Computed values

Calculations on AuCu3-type YSn3 (space group Pm-3m) with r2SCAN (remark: doubtful) yield an average DOS within approximately ±0.2 eV of the Fermi level of 0.452 states/eV per atom and an average band velocity magnitude at EF of 7.279 10⁵ m/s. Calculations on Ag1 Ge1 Ni2 (space group Fm-3m) (on the lattice of Ni2ZnGe) with RPBE yield an average DOS within approximately ±0.2 eV of the Fermi level of 0.568 states/eV per atom, an average band velocity magnitude at EF of 5.789 10⁵ m/s and a maximum spin magnetic moment on a single atom of 0.000 μ_B. Calculations on L12 Ni3Fe (space group Pm-3m) with PBE yield an average DOS within approximately ±0.2 eV of the Fermi level of 0.736 states/eV per atom, an average band velocity magnitude at EF of 3.002 10⁵ m/s, a spin polarisation near the Fermi level of -57.92 % and a maximum spin magnetic moment on a single atom of 2.864 μ_B. Measurements on it find an ordered moment of 2.97 μB (for Fe, neutron diffraction). Calculations on TaSnSe4 (space group P-3m1) with PBE+D3(BJ) yield an average DOS within approximately ±0.2 eV of the Fermi level of 0.340 states/eV per atom, a Drude plasma energy ħω_p averaged over directions of 3.009 eV, a Drude plasma frequency for light polarized in the basal plane of 3.658 eV, a ħω_p,c of 0.639 eV, a (ρλ)_avg over directions of 27.46 10⁻¹⁶ Ω m² and a ρ0λ within the basal plane of 18.54 10⁻¹⁶ Ω m². Calculations on Hf2WSiC4 (space group P3m1) (at 6 GPa) with WC yield an average DOS within approximately ±0.2 eV of the Fermi level of 0.412 states/eV per atom. With r2SCAN, we obtain for Co2 In1 Sb1 (space group P21) (-0.75% uniaxial strain along [001]) (remark: doubtful: the average over energy may be far from the value at the Fermi level itself, and can even change the other way) an average DOS within approximately ±0.2 eV of the Fermi level of 0.563 states/eV per atom. Calculations on Ni2In3 (space group P-3m1) (+1.5% biaxial strain in the (11-20) plane, other dimensions held) with PBEsol yield an average DOS within approximately ±0.2 eV of the Fermi level of 0.336 states/eV per atom and a ⟨σ∥⟩ (tension positive) of 3.630 GPa. Calculations on a sheet of IrAsI (-3% biaxial strain in its plane) with PBEsol yield an average DOS within approximately ±0.2 eV of the Fermi level of 0.853 states/eV per atom.